First-principles data

DFT (r2SCAN) run on ilmenite CdO3Sn, (11-20) slab, 8.2 Å film finished: EA = 5.43 eV
HSE06@PBE run on monoclinic AgAlSeTe in Cc, (010) slab, 13.2 Å film finished: computed direct band gap = 2.344 eV
DFT (r2SCAN) run on MgH2WO5 in P-1 (remark: doubtful: it includes the strain energy of another functional's geometry) finished: heat of formation = -2.11 eV per atom
DFT (LDA) run on O2Ti-II, (001) slab, 9.8 Å film finished: ionization energy = 7.25 eV; vs lab value: O2Ti (P42/mnm): ionisation energy 7.57 eV (single crystal, (001) face, UPS work function plus XPS valence-band edge)